Computed values

crystal & space group & theory & spin moment of Os [μB] & experiment \\
\hline
LiCa3OsO6 & R-3c & revPBE & 1.28 & ordered moment 2.2 μB (for Os, neutron powder diffraction) \\
NaOsO3 & Pnma & rVV10 & 0.83 & ordered moment 1 μB (perovskite, for Os) \\
β-pyrochlore KOs2O6 & - & B3LYP & 0.89 & - \\
OsO2 & P42/mnm & B3LYP & 0.86 & - \\
C14 YOs2 & P63/mmc & rVV10 & 0.00 & - \\
hexagonal Laves phase LaOs2 & - & GGA-PBE & 0.00 & - \\
C14 ScOs2 & - & RPBE & 0.00 & - \\
beta-pyrochlore CsOs2O6 & - & B3LYP & 0.91 & - \\